HSE06 run on α-distrontium divanadate finished: calculated minimum direct energy gap = 5.09 eV; vs experiment: band gap = 2.97 eV (powder, UV-visible absorption edge)
r²SCAN+U run on MnVO4 (Imma) (remark: without scattering by spins) finished: a-axis lattice thermal conductivity κ_lat at 300 K (r2SCAN+U, phonon BTE) = 18.03 W m-1 K-1, b-axis lattice thermal conductivity κl at T = 300 K from Boltzmann transport theory at the r²SCAN+U level = 14.38 W m-1 K-1, κL along c at 300 K (r2SCAN+U, phonon BTE) = 4.55 W m-1 K-1, maximum directional κL at 300 K from the r2SCAN+U phonon Boltzmann transport equation = 18.03 W m-1 K-1, directionally averaged isotopically pure lattice thermal conductivity κ_lat at 300 K from the Boltzmann transport equation with r²SCAN+U = 12.33 W m-1 K-1
r²SCAN+rVV10 run on strontium platinum arsenide SrPt2As2 (P21/c) finished: formation energy = -0.9 eV/atom
Meep, on r²SCAN run on α-Sr2VO4 (I4/mmm) finished: extinction ratio of the wire-grid polariser at a wavelength of 248 nm = 13.4 dB, wire-grid transmission for the passed polarisation at 248 nm = 58 %